BaP2O6 (P21/c): calculated and measured properties

Volume: expt.: 13.94 Å³/atom (diffraction) | calculated: r2SCAN+rVV10 13.77 Å³/atom; r2SCAN 14.06 Å³/atom